DFT results

monoclinic Sn2GeSiO8 [C2, monoclinic] / r2SCAN / volume 15.8 Å³/atom
rhombohedral Y2Se3 [R-3m, rhombohedral] / LDA / volume 26.8 Å³/atom
rhombohedral Hf5C2N3 [R-3m, rhombohedral] / PBE / volume 12.0 Å³/atom
trigonal WMo2 [P-3m1, trigonal] / EAM (force field) / volume 15.8 Å³/atom
cubic ZnHg3Te4 [P-43m, cubic] / PBEsol / volume 32.9 Å³/atom
rhombohedral YAlO3 [R-3c, rhombohedral] / LAK / volume 10.3 Å³/atom [experiment: YAlO3 (P63/mmc): volume 12.34 Å³/atom (diffraction)]
orthorhombic TiRuO4 [Cmmm, orthorhombic] / PBE / volume 10.8 Å³/atom
rhombohedral CuZn [R-3m, rhombohedral] / r2SCAN / volume 12.5 Å³/atom [experiment: CuZn (Pm-3m): volume 12.77 Å³/atom (diffraction)]